Q: What does MACE-MPA-0 (machine-learned potential) give for hexagonal FeMnGe (uniaxial strain ε = +1% along [11̄00])?
A: The volume is 12.5 Å^3/atom.

Q: What does SCAN give for NiGa2P3 in Cm?
A: The volume is 18.6 Å^3/atom.

Task: estimate the DFT-HSE06 result for Na4Ag2I5Cl in C2/m.
Answer: a-axis lattice constant 7.853 Å, unit-cell parameter b 13.13 Å, cell length c 7.859 Å, density 4.330 g/cc, mean nearest-neighbour distance 2.927 Å and conventional unit cell angle β 112.3 degrees

Task: estimate the r2SCAN+rVV10 result for C₂H₆Cl₅TaTe in Cmc2₁ (under 1 GPa pressure).
Answer: volume 16.2 Å^3/atom
As measured, C2H6Cl5TaTe (Cmc21) at ambient pressure has a volume of 17.25 Å³/atom (100 K, diffraction).